Calculated properties

When Sc2AlN3 (P-3m1) is calculated with HSE06, the calculated direct band gap is 3.059 eV. We ran MS2 on ordered Mg$_{0.5}$Hg$_{0.25}$Zn$_{0.25}$Se (P$\bar{4}$m2, No. 115) and found that its calculated direct band gap is 1.452 eV. We ran HSE06+D3(BJ) on Mo2Se3Te (P-6m2) and found that its calculated direct band gap is 1.378 eV, its Hill-averaged shear modulus G$_{H}$ is 53.36 GPa, its VRH Young's modulus is 126.6 GPa, its second-order elastic constant C$_{11}$ is 206.2 GPa, its second-order elastic constant C$_{12}$ is 44.61 GPa and its second-order elastic constant C$_{13}$ is 17.29 GPa. As measured, Mo2Se3Te (alloy, P63/mmc) has an optical gap of 1.42 eV (1 layer, photoluminescence peak). We ran HSE06 on SrSF$_{6}$ (C2/m, No. 12) and found that its calculated direct band gap is 5.362 eV. When lead dichloride (P2$_{1}$/m, No. 11) (+1.5% biaxial strain parallel to (100)) is calculated with WC, the calculated direct band gap is 3.636 eV. Experiment gives unstrained PbCl2 (orthorhombic, Pnma) a band gap of 4.88 eV (298 K). We ran LDA on ordered Ba$_{0.5}$Sr$_{2.5}$SiO$_{5}$ (Fmm2, No. 42) (-2.4% biaxial strain parallel to (001)) and found that its calculated direct band gap is 3.511 eV. When cubic perovskite CsYbCl3 (Pm-3m) is calculated with M06-SX (remark: 4f levels left out), the calculated direct band gap is 7.134 eV. When TiAs$_{2}$S$_{6}$ (R3, No. 146) (+1.5% biaxial strain parallel to (0001)) is calculated with r²SCANh+SOC, the calculated direct band gap is 2.268 eV. We ran HSEsol on La$_{6}$MoO$_{12}$ (R$\bar{3}$, No. 148) (at a pressure of 6 GPa) and found that its calculated direct band gap is 3.676 eV. When TlAlS$_{2}$ (I$\bar{4}$m2, No. 119) (in the KAlS$_{2}$ lattice) is calculated with HSE06, the calculated direct band gap is 3.012 eV. We ran RS-DDH on yttrium vanadate (Cmcm, No. 63) and found that its calculated direct band gap is 5.648 eV. In the lab, YVO4 (I41/amd) shows a band gap of 3.7 eV (phosphor host, Eu activated). We ran HSE06 on LuFCl$_{2}$ (C2/c, No. 15) (at a pressure of 4 GPa) and found that its calculated direct band gap is 6.421 eV.